First-principles data

crystal; space group; theory; remark; result; expt.
Li2CoMnO4; P1; r²SCAN+U; -; "largest atomic magnetic moment 2.70 μ_B; μ0M 0.51 T; energetic preference for ferromagnetism over the lowest-lying alternative ordering -4.6 meV per magnetic atom"; -
tetragonal iron monoselenide; I4̄m2; r²SCAN+rVV10; the magnetic order is undecided; "largest atomic magnetic moment 3.21 μ_B; μ0M 0.00 T"; -
tetragonal Ti₂LaGe₂; I4/mmm; r²SCAN+rVV10; the magnetic order is undecided; "largest atomic magnetic moment 0.83 μ_B; μ0M 0.25 T; magnitude of the spin polarisation P at the Fermi energy 13 %; energetic preference for ferromagnetism over the lowest-lying alternative ordering 3 meV per magnetic atom"; -
orthorhombic Cr₂CaTe₄; Imma; r2SCAN; -; "largest atomic magnetic moment 3.27 μ_B; μ0M 0.35 T; magnitude of the spin polarisation P at the Fermi energy 99 %; energetic preference for ferromagnetism over the lowest-lying alternative ordering 35.9 meV per magnetic atom"; -
NiFeReO6; P-421m; r²SCAN+U; -; "largest atomic magnetic moment 3.97 μ_B; μ0M 0.00 T; energetic preference for ferromagnetism over the lowest-lying alternative ordering -51 meV per magnetic atom"; -
L21 AlTiCo₂; -; PBE; -; "largest atomic magnetic moment 0.63 μ_B; μ0M 0.23 T; magnitude of the spin polarisation P at the Fermi energy 99 %; energetic preference for ferromagnetism over the lowest-lying alternative ordering 14 meV per magnetic atom"; ordered moment = 0.35 μB (for Co), saturation moment per atom = 0.177 μB (at 4.2 or 5 K)
tetragonal U₄As₃S₅; P4̄2m; r2SCAN; the magnetic order is undecided; "largest atomic magnetic moment 2.39 μ_B; μ0M 0.48 T; magnitude of the spin polarisation P at the Fermi energy 71 %; energetic preference for ferromagnetism over the lowest-lying alternative ordering 1 meV per magnetic atom"; -
Mn; Im-3m; r2SCAN; -; "largest atomic magnetic moment 3.83 μ_B; μ0M 0.00 T; magnitude of the spin polarisation P at the Fermi energy 0.0 %; energetic preference for ferromagnetism over the lowest-lying alternative ordering -259.3 meV per magnetic atom"; Mn (I-43m): ordered moment = 0.2 μB (for Mn)
Cd8Mn5I26; P-1; r²SCAN+rVV10; the magnetic order is undecided; "largest atomic magnetic moment 4.56 μ_B; μ0M 0.04 T; energetic preference for ferromagnetism over the lowest-lying alternative ordering -2 meV per magnetic atom"; -
monoclinic technetium(IV) bromide; P2/m; r²SCAN+rVV10; -; "largest atomic magnetic moment 1.92 μ_B; μ0M 0.00 T; magnitude of the spin polarisation P at the Fermi energy 0.0 %; energetic preference for ferromagnetism over the lowest-lying alternative ordering -15.1 meV per magnetic atom"; -
monoclinic Tl₃Fe₃O₁₁As₂; C2; r2SCAN; -; "largest atomic magnetic moment 3.69 μ_B; μ0M 0.00 T; energetic preference for ferromagnetism over the lowest-lying alternative ordering -257 meV per magnetic atom"; -
trigonal U₂AsN₂; P3̄m1; r2SCAN; -; "largest atomic magnetic moment 1.31 μ_B; μ0M 0.40 T; magnitude of the spin polarisation P at the Fermi energy 100 %; energetic preference for ferromagnetism over the lowest-lying alternative ordering 19 meV per magnetic atom"; ordered moment = 1.3 μB (for U, 4.2 K)
Ti2FeSi2; P4/mbm; r2SCAN; -; "largest atomic magnetic moment 2.25 μ_B; μ0M 0.00 T; magnitude of the spin polarisation P at the Fermi energy 0.0 %; energetic preference for ferromagnetism over the lowest-lying alternative ordering -39.4 meV per magnetic atom"; -
tetragonal MnSr₂I₄F₂; P4̄m2; r²SCAN+rVV10; -; "largest atomic magnetic moment 4.38 μ_B; μ0M 0.00 T; energetic preference for ferromagnetism over the lowest-lying alternative ordering -65 meV per magnetic atom"; -
monoclinic VCrNiO₅; C2/c; r2SCAN; -; "largest atomic magnetic moment 2.34 μ_B; μ0M 0.00 T; energetic preference for ferromagnetism over the lowest-lying alternative ordering -33 meV per magnetic atom"; -
rhombohedral MnCa₄O₅; R3̄m; HSE06; -; "largest atomic magnetic moment 4.34 μ_B; μ0M 0.00 T; energetic preference for ferromagnetism over the lowest-lying alternative ordering -11 meV per magnetic atom"; -
tetragonal V₂Rb₂F₁₁; I4/mmm; r2SCAN; the magnetic order is undecided; "largest atomic magnetic moment 0.39 μ_B; μ0M 0.04 T; magnitude of the spin polarisation P at the Fermi energy 100 %; energetic preference for ferromagnetism over the lowest-lying alternative ordering 1 meV per magnetic atom"; -
monoclinic CrRbCl₃; C2/c; r²SCAN+U+rVV10; -; "largest atomic magnetic moment 3.41 μ_B; μ0M 0.00 T; energetic preference for ferromagnetism over the lowest-lying alternative ordering -39 meV per magnetic atom"; -
monoclinic OsMnCa₂O₆; P2₁/c; r²SCAN+U; -; "largest atomic magnetic moment 3.38 μ_B; μ0M 0.00 T; energetic preference for ferromagnetism over the lowest-lying alternative ordering -78 meV per magnetic atom"; -
cubic CoMn; Pm3̄m; r2SCAN; -; "largest atomic magnetic moment 3.02 μ_B; μ0M 2.05 T; magnitude of the spin polarisation P at the Fermi energy 85 %; energetic preference for ferromagnetism over the lowest-lying alternative ordering 48 meV per magnetic atom"; -
monoclinic lithium gadolinium double tungstate; P2/c; HSE06; -; "largest atomic magnetic moment 6.87 μ_B; μ0M 0.00 T; energetic preference for ferromagnetism over the lowest-lying alternative ordering 0.0 meV per magnetic atom"; -
monoclinic RuCoSe₄; P2₁/c; r2SCAN; -; "largest atomic magnetic moment 1.20 μ_B; μ0M 0.11 T; magnitude of the spin polarisation P at the Fermi energy 97 %; energetic preference for ferromagnetism over the lowest-lying alternative ordering 13 meV per magnetic atom"; -
monoclinic In₂GdNaBr₆; C2; r2SCAN; -; "largest atomic magnetic moment 6.98 μ_B; μ0M 0.21 T; energetic preference for ferromagnetism over the lowest-lying alternative ordering 0.0 meV per magnetic atom"; -
hexagonal Pb₃La₅I; P6₃/mcm; r²SCAN+rVV10; -; "largest atomic magnetic moment 0.35 μ_B; μ0M 0.08 T; magnitude of the spin polarisation P at the Fermi energy 93 %; energetic preference for ferromagnetism over the lowest-lying alternative ordering 28 meV per magnetic atom"; -